Calculated properties

| Crystal | Symmetry | System | lab value | Method | Volume per atom [Å³ per atom] |
|---|---|---|---|---|---|
| Be4GeSi2BC3N | R3m | - | - | DFT (r2SCAN) | 8.9 |
| ZnNa$_2$H$_2$Te | Cmc2$_1$, no. 36 | - | - | r²SCAN+rVV10 | 17.5 |
| BeSiAs$_2$ | Pmc2$_1$, no. 26 | - | - | DFT (r2SCAN) | 18.9 |
| BeReLaB$_3$ | Pbam, no. 55 | - | - | DFT (r2SCAN) | 12.0 |
| CuRhAs | Pnma, no. 62 | - | - | hybrid DFT (HSE06) | 14.7 |
| Ir$_2$CsB$_2$ | I4/mmm, no. 139 | - | - | r²SCAN+rVV10 | 20.3 |
| RhMg$_4$LiF$_{12}$ | Cmm2, no. 35 | - | - | DFT (r2SCAN) | 10.9 |
| RhCsGe | P4/nmm, no. 129 | - | - | DFT (r2SCAN) | 37.3 |
| TaAuK$_2$O$_4$ | P4/mmm, no. 123 | - | - | DFT (r2SCAN) | 15.8 |
| Ga$_2$Cu$_2$Li$_4$Cs$_4$Se$_5$S$_3$ | P2, no. 3 | - | - | DFT (r2SCAN) | 25.1 |
| SnK$_2$CsBS$_5$ | P-1, no. 2 | - | - | r²SCAN+rVV10 | 28.3 |
| Au$_{13}$Cu$_2$Ni | I4/mmm, no. 139 | - | - | DFT (r2SCAN) | 16.4 |
| BaRe2P2 | I4/mmm | - | - | DFT (r2SCAN) | 20.5 |
| (H$_3$O)$_8$Sn$_3$(XeCl$_4$)Cl$_{20}$·32H$_2$O | P-1, no. 2 | spin polarisation off | - | r²SCAN+rVV10 | 11.2 |
| MoHg$_6$Mg$_7$Te$_{13}$I | R3, no. 146 | - | - | r²SCAN+rVV10 | 34.4 |
| Ni$_{11}$Ta$_3$Te$_2$ | I4/mmm, no. 139 | - | - | DFT (r2SCAN) | 14.3 |
| Pd2Te3Se | P-3m1 | - | - | DFT (r2SCAN) | 23.8 |
| NbSc$_4$C$_4$I | R-3m, no. 166 | - | - | DFT (r2SCAN) | 14.7 |
| MoPt2-type VPt2 | Immm | - | volume 14.39 Å³/atom (diffraction) | DFT (r2SCAN) | 14.6 |
| AlBiO$_3$ | R-3, no. 148 | - | - | r²SCAN+rVV10 | 14.1 |
| Al$_4$Sc$_6$N$_3$ | Cmcm, no. 63 | - | - | DFT (r2SCAN) | 15.5 |
| Tl$_3$PS$_4$ | Pnma, no. 62 | - | volume 26.53 Å³/atom (diffraction) | r²SCAN+rVV10 | 26.5 |
| Mo$_2$CuNa$_3$O$_8$ | C2/m, no. 12 | - | - | DFT (r2SCAN) | 13.2 |
| Al$_2$Mg$_3$N$_4$ | C2/c, no. 15 | - | - | hybrid DFT (HSE06) | 10.7 |